{"formula": "LiCoPO4", "sg": "R-3", "measured": "LiCoPO4 (olivine, Pnma): ordered moment = 3.35 μB (for Co)", "xc": "rev-vdW-DF2", "largest on-site spin moment [μB]": 2.535, "energy per atom referenced to the Pnma structure [meV/atom]": 46.11}
{"formula": "zirconium diselenide", "case": "freestanding sheet, +3% in-plane uniaxial strain perpendicular to the shortest lattice vector", "xc": "PBEsol", "lowest zone-centre optic mode frequency (negative when imaginary) [cm⁻¹]": 100.4}
{"formula": "HfZrTiN3 (hafnium zirconium titanium nitride)", "sg": "P3m1", "xc": "MS2", "remark": "doubtful: it includes the strain energy of another functional's geometry", "E_form [eV atom⁻¹]": -1.8}
{"formula": "Cd4SnSiO8", "sg": "C2/m", "xc": "SevenNet-0 (machine-learned potential)", "E_form [eV atom⁻¹]": -1.5}